DFT results

- Ca3La3As2PS3 (Cm): r2SCAN (remark: doubtful) average electron effective mass 0.36 m0
- MgSc2SiO6 (R-3): r2SCAN cell volume per atom 9.8 Å3/atom
- pyrochlore lutetium dititanate, +1% equibiaxial strain in (001), other strain components zero: DD-RSH-CAM+SOC computed direct band gap 5.445 eV
- Nb2PtSi2 (Immm): HSE06 DOS near E$_{F}$ (about ±0.2 eV) 0.274 states/eV per atom, VRH shear modulus G 117.1 GPa, Young's modulus E in the Hill approximation 299.4 GPa, ν$_{H}$ 0.279, polycrystalline longitudinal elastic wave velocity v$_{l}$ 6.311 km/s, transverse sound velocity v$_{t}$ of the polycrystalline aggregate 3.494 km/s
- tetragonal NbPt$_{2}$Al$_{3}$ (P4/mmm): TM computed E$_{gap}$ 0.00 eV
- rhombohedral Ba$_{2}$La$_{4}$SO$_{7}$ (R3m): r2SCAN cell volume per atom 21.6 Å3/atom
- Ba3SrTaNbO9 (P3m1): PBEsol (remark: doubtful: two programs disagree under PBEsol) average electron effective mass 0.76 m0
- RbLiMg3O4 (Cm): SevenNet-0+D3(BJ) (machine-learned potential) formation energy -2.35 eV/atom
- tetragonal Cu$_{2}$Co$_{2}$PtNi (P4/mmm), +1% equibiaxial strain in (001), other strain components zero: EAM (force field) (remark: without LO-TO splitting) top zone-centre optical mode 275 cm⁻¹
- YPd5Ga (P4/mmm), on the lattice of YPd5Si: PBEsol phonon-limited in-plane resistivity ρ$_{ab}$ at 300 K 9.350 μΩ-cm, ρ$_{c}$ (phonon-limited, 300 K) 10.96 μΩ-cm, electron-phonon coupling strength λ 0.147, conduction-electron mean free path at 300 K 18.36 nm
- trigonal lithium hexafluorostannate (P$\bar{3}$1m): HSE06 (remark: doubtful: it includes the strain energy of another functional's geometry) formation energy -2.86 eV/atom
- orthorhombic Sr$_{3}$Ga$_{2}$SnGe (Imm2): SevenNet-l3i5 (machine-learned potential) cell volume per atom 29.9 Å3/atom
- zincblende beryllium monoxide, biaxially strained by +1.5% in the (001) plane: HSE06+BSE binding energy E$_{b}$ of the lowest-energy direct exciton 0.618 eV, spectral position of the lowest-energy bright exciton 8.532 eV, refractive index at 589 nm including excitonic effects 1.827 [expt.: unstrained BeO (hexagonal, P63mc): refractive index 1.719 (293 K); unstrained BeO (wurtzite, P63mc): exciton binding energy 175 meV]
- orthorhombic YPb (Cmcm): mBEEF computed E$_{gap}$ 0.00 eV
- monoclinic W$_{2}$SeS$_{2}$Te (Cm): rVV10 min. optical phonon freq. at Γ (imag. as negative) 19.76 cm⁻¹
- monoclinic Cd$_{4}$SSe$_{3}$ (Pm): PET-MAD-S 1.6 (machine-learned potential) formation energy -0.78 eV/atom
- tetragonal LaRh$_{2}$B$_{2}$P (I4/mmm): PBEsol formation energy -0.66 eV/atom
- Hf2AsP (R3m): HSE06 computed E$_{gap}$ 0.00 eV
- hexagonal silver(I) cyanide (P6mm): MS-PBEl direction-averaged hole mass m$_{h}$ (harmonic mean) 1.278 m0
- VIr3 (P63/mmc): MACE-MPA-0 (machine-learned potential) cell volume per atom 14.0 Å3/atom [expt.: VIr3 (Pm-3m): volume 13.83 Å³/atom (diffraction)]
- CsScTe2 (P63/mmc): LDA cell volume per atom 33.0 Å3/atom
- Al2Ge2Se3S (Fmm2): PBEsol DOS near E$_{F}$ (about ±0.4 eV) 0.224 states/eV per atom, highest Gamma-point phonon wavenumber of the calculated cell 448.9 cm⁻¹
- orthorhombic VMo (Cmmm): HSE06 cell volume per atom 14.2 Å3/atom
- orthorhombic TaW$_{2}$Mo (Imm2): HSEsol DOS near E$_{F}$ (about ±0.2 eV) 0.294 states/eV per atom, mean Fermi velocity ⟨v$_{F}$⟩ 9.132 10⁵ m/s